Computed values

| compound | space group | system | lab value | method | remark | result |
|---|---|---|---|---|---|---|
| Ca2NiWO6 | I4/m | - | Ca2NiWO6 (P21/c): ordered moment = 1.94 μB (for Ni, at 10 K, by neutron diffraction, on a powder) | mBJ | - | maximum site-projected spin moment 1.788 μB |
| Zn4SnSeTe4 | P4mm | - | - | rev-vdW-DF2 | - | V/N 26.7 Å³/atom |
| Nb2TiMoO8 | Cm | - | - | PBEsol | not the ground state | E_form -2.49 eV per atom |
| Al2SbAs | P-4m2 | - | - | PBE | - | computed Eg (direct) 0.674 eV |
| B3V3N8 | P-6 | [1-100] axis strained by -4.5%, remaining dimensions unchanged | - | r2SCAN | - | computed Eg (direct) 0.731 eV |
| TiVSi2 | Immm | - | - | PBEsol | - | V/N 13.4 Å³/atom |
| FeP2S4 | Pnma | under 3 GPa pressure | - | PBEsol | doubtful: the gap is so narrow that the bands may be inverted | average electron effective mass 0.49 m0 |
| Ba3ZrTi2O9 | P4/mmm | shear strain of +1.5% between the [110] and [001] directions | - | r2SCAN | - | computed Eg (direct) 2.320 eV |
| ordered W0.4Mo0.6 | Fmmm | - | - | PET-MAD-S 1.6 (machine-learned potential) | - | E_form 0.00 eV per atom |
| Na2Bi2O3Se | Imm2 | - | - | HSE06@PBE | - | computed band gap 2.29 eV |
| CdHgIn2Al2O8 | Pm | biaxial ε∥ = -1.6%, (001) plane | - | PBE | - | E_strained − E_unstrained 4.661 meV per atom; mean in-plane stress σ∥ (positive = tensile) -3.604 GPa |
| Cs2AgSbI6 | P4/mmm | -1.5% uniaxial strain along [110] | - | MACE-MPA-0 (machine-learned potential) | - | V/N 45.7 Å³/atom |